Computed values

- rock-salt AgCl (space group Fm-3m): DFT (PBEsol) modulus of rigidity (Hill average) 7.79 GPa, VRH Young's modulus 22.35 GPa, elastic constant C<sub>11</sub> 78.02 GPa, elastic constant C<sub>12</sub> 46.73 GPa, elastic constant C<sub>44</sub> 4.68 GPa; vs measured: shear modulus 8.03 GPa (isotropic average of measured elastic constants), Young's modulus 20 GPa, C11 60.1 GPa (NaCl type, single crystal, 298 K), C12 36.2 GPa (single crystal, 293 K, ultrasonic), C44 6.89 GPa (at a low temperature, from ultrasonic speeds of sound, on a single crystal)
- AuBiO<sub>2</sub> (space group P2<sub>1</sub>/m): r²SCAN+D3(BJ) modulus of rigidity (Hill average) 21.61 GPa, VRH Young's modulus 58.78 GPa, Poisson's ratio from the Hill-averaged bulk and shear moduli 0.360
- Cd<sub>3</sub>Mg<sub>2</sub>S<sub>3</sub>Te<sub>2</sub> (space group I-4m2): DFT (PBEsol) modulus of rigidity (Hill average) 14.91 GPa, VRH Young's modulus 40.67 GPa, elastic constant C<sub>11</sub> 78.10 GPa, elastic constant C<sub>12</sub> 31.61 GPa, elastic constant C<sub>13</sub> 43.80 GPa
- Mo<sub>2</sub>Co<sub>3</sub>Si (space group P6<sub>3</sub>/mmc), constrained to the Mn<sub>2</sub>Co<sub>3</sub>Si lattice: DFT (PBEsol) modulus of rigidity (Hill average) 175.9 GPa, VRH Young's modulus 449.1 GPa, elastic constant C<sub>11</sub> 582.7 GPa, elastic constant C<sub>12</sub> 191.0 GPa, elastic constant C<sub>13</sub> 211.1 GPa, elastic constant C<sub>33</sub> 619.1 GPa
- Ti<sub>3</sub>V<sub>2</sub>C<sub>3</sub>N<sub>2</sub> (space group I4/mmm): MACE-MPA-0 (machine-learned potential) modulus of rigidity (Hill average) 184.7 GPa, VRH Young's modulus 456.5 GPa, elastic constant C<sub>11</sub> 565.4 GPa, elastic constant C<sub>12</sub> 237.9 GPa, elastic constant C<sub>13</sub> 123.0 GPa, elastic constant C<sub>33</sub> 512.4 GPa
- MoZn6 (space group Fm-3m): PET-OMat-S (machine-learned potential) modulus of rigidity (Hill average) 53.48 GPa, VRH Young's modulus 133.9 GPa, elastic constant C<sub>11</sub> 140.5 GPa, elastic constant C<sub>12</sub> 64.37 GPa, elastic constant C<sub>44</sub> 67.15 GPa, Poisson's ratio from the Hill-averaged bulk and shear moduli 0.251
- Sn<sub>2</sub>Ge<sub>3</sub>Se<sub>3</sub>Te<sub>2</sub> (space group R-3m): PET-MAD-S 1.6 (machine-learned potential) modulus of rigidity (Hill average) 30.08 GPa, VRH Young's modulus 75.41 GPa, elastic constant C<sub>11</sub> 88.91 GPa, elastic constant C<sub>12</sub> 27.47 GPa, elastic constant C<sub>13</sub> 37.19 GPa, elastic constant C<sub>33</sub> 77.12 GPa
- Sr<sub>2</sub>SiPtO<sub>6</sub> (space group I4/m): N12 modulus of rigidity (Hill average) 74.81 GPa, VRH Young's modulus 198.2 GPa, elastic constant C<sub>11</sub> 329.7 GPa, elastic constant C<sub>12</sub> 114.5 GPa, elastic constant C<sub>13</sub> 148.2 GPa
- Nb<sub>4</sub>MnRu (space group Pmmn): PET-OMat-S (machine-learned potential) modulus of rigidity (Hill average) 70.70 GPa, VRH Young's modulus 189.9 GPa, Poisson's ratio from the Hill-averaged bulk and shear moduli 0.343, longitudinal acoustic velocity (polycrystalline average) 5.755 km/s, aggregate shear-wave velocity V<sub>S</sub> 2.813 km/s, θ<sub>D</sub>^el 370.7 K
- Ba<sub>2</sub>MgSeO<sub>6</sub> (space group Fm-3m): MACE-MPA-0 (machine-learned potential) modulus of rigidity (Hill average) 68.96 GPa, VRH Young's modulus 173.4 GPa, elastic constant C<sub>11</sub> 173.0 GPa, elastic constant C<sub>12</sub> 91.97 GPa, elastic constant C<sub>44</sub> 98.48 GPa, Poisson's ratio from the Hill-averaged bulk and shear moduli 0.257
- Li<sub>2</sub>Sn<sub>2</sub>Se<sub>3</sub> (space group C2/m): r2SCAN meta-GGA modulus of rigidity (Hill average) 17.13 GPa, VRH Young's modulus 41.04 GPa, Poisson's ratio from the Hill-averaged bulk and shear moduli 0.198, longitudinal acoustic velocity (polycrystalline average) 3.119 km/s, aggregate shear-wave velocity V<sub>S</sub> 1.914 km/s
- In2GaP2As (space group Cm): MACE-MPA-0 (machine-learned potential) modulus of rigidity (Hill average) 29.15 GPa, VRH Young's modulus 76.16 GPa, Poisson's ratio from the Hill-averaged bulk and shear moduli 0.306, Vickers hardness (empirical model) 4.402 GPa, longitudinal acoustic velocity (polycrystalline average) 4.702 km/s, aggregate shear-wave velocity V<sub>S</sub> 2.485 km/s
- YGaBr<sub>6</sub> (space group Fm-3m): DFT (PBEsol) modulus of rigidity (Hill average) 16.67 GPa, VRH Young's modulus 43.11 GPa, elastic constant C<sub>11</sub> 80.69 GPa, elastic constant C<sub>12</sub> 11.83 GPa, elastic constant C<sub>44</sub> 9.77 GPa
- Be4FeGe (space group F-43m): DFT (PBEsol) modulus of rigidity (Hill average) 90.34 GPa, VRH Young's modulus 226.9 GPa, elastic constant C<sub>11</sub> 345.4 GPa, elastic constant C<sub>12</sub> 59.28 GPa, elastic constant C<sub>44</sub> 65.83 GPa, Poisson's ratio from the Hill-averaged bulk and shear moduli 0.256
- CdHg<sub>2</sub>S<sub>2</sub>Se (space group R3m): DFT (PBEsol) modulus of rigidity (Hill average) 15.31 GPa, VRH Young's modulus 42.14 GPa, elastic constant C<sub>11</sub> 79.96 GPa, elastic constant C<sub>12</sub> 49.38 GPa, elastic constant C<sub>13</sub> 40.76 GPa, elastic constant C<sub>33</sub> 90.02 GPa
- Sc<sub>4</sub>CoCu<sub>2</sub>Ga (space group R-3m): PET-OMat-S (machine-learned potential) modulus of rigidity (Hill average) 38.32 GPa, VRH Young's modulus 100.9 GPa, elastic constant C<sub>11</sub> 146.9 GPa, elastic constant C<sub>12</sub> 74.99 GPa, elastic constant C<sub>13</sub> 53.33 GPa, elastic constant C<sub>33</sub> 165.9 GPa
- Ba₂TcS₄ (space group I4/mmm, no. 139): SevenNet-l3i5 (machine-learned potential) modulus of rigidity (Hill average) 23.71 GPa, VRH Young's modulus 62.00 GPa, elastic constant C<sub>11</sub> 88.28 GPa, elastic constant C<sub>12</sub> 43.48 GPa, elastic constant C<sub>13</sub> 31.12 GPa, elastic constant C<sub>33</sub> 95.08 GPa
- Mg<sub>2</sub>PSb<sub>3</sub> (space group Cmc2<sub>1</sub>): r2SCAN meta-GGA modulus of rigidity (Hill average) 14.87 GPa, VRH Young's modulus 39.65 GPa, Poisson's ratio from the Hill-averaged bulk and shear moduli 0.333, longitudinal acoustic velocity (polycrystalline average) 3.883 km/s, aggregate shear-wave velocity V<sub>S</sub> 1.941 km/s
- Cu<sub>2</sub>ZnSiSSe<sub>3</sub> (space group Cm): PET-OMat-S (machine-learned potential) modulus of rigidity (Hill average) 30.54 GPa, VRH Young's modulus 79.59 GPa, Poisson's ratio from the Hill-averaged bulk and shear moduli 0.303, longitudinal acoustic velocity (polycrystalline average) 4.710 km/s, aggregate shear-wave velocity V<sub>S</sub> 2.504 km/s, θ<sub>D</sub>^el 302.6 K
- LuInCl6 (space group C2/c): MACE-MPA-0+D3(BJ) (machine-learned potential) modulus of rigidity (Hill average) 7.31 GPa, VRH Young's modulus 17.99 GPa, Poisson's ratio from the Hill-averaged bulk and shear moduli 0.230
- Cd<sub>5</sub>HgSSe<sub>5</sub> (space group P3m1): Stillinger-Weber (force field) modulus of rigidity (Hill average) 30.11 GPa, VRH Young's modulus 76.48 GPa, elastic constant C<sub>11</sub> 98.04 GPa, elastic constant C<sub>12</sub> 36.65 GPa, elastic constant C<sub>13</sub> 32.02 GPa, elastic constant C<sub>33</sub> 101.0 GPa
- Ba3GaO4F (space group I4/mcm): SevenNet-l3i5 (machine-learned potential) modulus of rigidity (Hill average) 34.86 GPa, VRH Young's modulus 90.38 GPa, elastic constant C<sub>11</sub> 103.3 GPa, elastic constant C<sub>12</sub> 57.76 GPa, elastic constant C<sub>13</sub> 52.20 GPa, elastic constant C<sub>33</sub> 138.2 GPa
- K2PbCl4 (space group C2/m), on the lattice of Rb2PbCl4: DFT (PBEsol) modulus of rigidity (Hill average) 5.54 GPa, VRH Young's modulus 13.10 GPa, Poisson's ratio from the Hill-averaged bulk and shear moduli 0.181, longitudinal acoustic velocity (polycrystalline average) 2.112 km/s, aggregate shear-wave velocity V<sub>S</sub> 1.317 km/s
- Mg<sub>2</sub>AgAl (space group P6<sub>3</sub>/mmc): EAM (force field) modulus of rigidity (Hill average) 15.17 GPa, VRH Young's modulus 41.73 GPa, elastic constant C<sub>11</sub> 92.67 GPa, elastic constant C<sub>12</sub> 66.68 GPa, elastic constant C<sub>13</sub> 33.38 GPa, elastic constant C<sub>33</sub> 69.54 GPa